First-principles data

| Crystal | Symmetry | Case | Method | Remark | Result | experimental value |
|---|---|---|---|---|---|---|
| FePt | R-3m | (11-20) surface, 5.4 Å film | GGA-PBE | - | density of states within about 0.2 eV of the Fermi level 0.909 states/eV per atom; spin polarisation near the Fermi level -64.62 %; largest spin moment on one atom 3.222 μB | - |
| CoNi2Si6 | Immm | (100) surface, 5.7 Å film | LDA | - | surface energy 1.89 J/m² | - |
| rhombohedral ordered InGa0.5Al0.5S3 | #146 | neutral Va_{In} (site 2 of 2), 30-atom cell | GGA-PBEsol | - | mean outward shift of the defect site's first shell of neighbours -0.046 Å; largest shift of a host atom 0.254 Å | - |
| TiSnS3Se | P3m1 | neutral Sn interstitial, 24-atom cell, from the pure elements | r²SCAN | doubtful: it includes the strain energy of another functional's geometry | defect formation energy 1.29 eV | - |
| tetragonal TiRhCoAl | #99 | (110) face, 8.5 Å film | GGA-PBEsol | doubtful | density of states within about 0.2 eV of the Fermi level 0.358 states/eV per atom | - |
| rhombohedral BiSbTe3 | #160 | two-dimensional structure, 1 layer | PBE+D3(BJ) | doubtful | electron affinity 4.26 eV | - |
| trigonal ordered MoSe0.5Te1.5 | #156 | - | r2SCAN+rVV10 | - | calculated widest gap near the Fermi level 0.685 eV; calculated gap between filled and empty levels 0.685 eV | - |
| SnPtSe4 | C2/m | sheet, 2 layers | r2SCAN+D3(BJ)-ATM | - | electron affinity 4.87 eV | - |
| shandite (Ni3Pb2S2) | - | P_{S}, 25% P | GGA-PBEsol | - | lattice constant a 5.489 Å; lattice constant c 13.68 Å; mean distance from the doped site to its 3 nearest neighbours 2.180 Å; change in volume per atom -1.340 % | - |
| Li2SnWO6 | R3 | Cd substituting for Li (site 1 of 2), 1 in 8 | LDA | - | calculated widest gap near the Fermi level 2.592 eV; calculated gap between filled and empty levels 0.000 eV | - |
| orthorhombic Ti2HfCN2 | #44 | (010) face, 6.5 Å film | GGA-PBEsol | - | work function 3.09 eV | - |
| tetragonal ThRhSi3 | #107 | neutral Th_{i}, 25-atom cell | r²SCAN | - | density of states within about 0.4 eV of the Fermi level 0.367 states/eV per atom | - |
| monoclinic Fe5Ni2 | #12 | (100) face, 12.2 Å film | WC | - | calculated band gap 0.00 eV | - |
| monoclinic ordered Ga0.6Al0.4P | #8 | Ge_{P} (site 4 of 5), 1 in 15 | MACE-MPA-0 (machine-learned potential) | - | substitution energy 1.48 eV | - |
| SrCa3Hg2Sn2 | P-4m2 | neutral Sr-on-Ca antisite (site 2 of 3), 32-atom cell, from the pure elements | GGA-PBE | - | defect formation energy -0.01 eV | - |
| orthorhombic Ru5Ni | #31 | (100) face, 8.1 Å film | GGA-PBE | - | surface energy 3.07 J/m² | - |
| Mg3ZnO4 | R-3m | (11-20) surface, 7.5 Å film | MACE-MPA-0 (machine-learned potential) | - | surface energy 1.87 J/m² | - |
| orthorhombic WGeSi | #63 | - | PET-OMat-S (machine-learned potential) | - | energy of formation -0.10 eV per atom | - |
| rhombohedral ordered Sn0.25Si0.75 | #160 | (11-20) face, 8.1 Å film, hydrogen-capped | GGA-PBEsol | - | distance between the film's outermost nuclei other than H 6.316 Å; shortest distance between two atoms other than H 2.349 Å | - |
| KO3Cl | - | (010) surface slab, about 11 Å thick, with S for the outermost O | GGA-PBEsol | - | electron affinity 2.85 eV | - |
| delta-TiH2 | #225 | - | MACE-MPA-0 (machine-learned potential) | - | volume 7.1 Å³ per atom | volume 7.25 Å³/atom (diffraction) |
| hexagonal LaRh3B2 | #191 | neutral Rh_{B}, 36-atom cell | r²SCAN | - | mean outward shift of the defect site's first shell of neighbours 0.307 Å; largest shift of a host atom 0.400 Å | - |
| orthorhombic CrO3 | #40 | Ta_{Cr}, 12.5% Ta | GGA-PBEsol | - | net spin moment of the cell 1 μB; largest spin moment on one atom 0.684 μB | - |
| wurtzite AlP | #186 | (10-10) face, 13.4 Å film | HSE06@PBE | - | ionization potential 6.16 eV | - |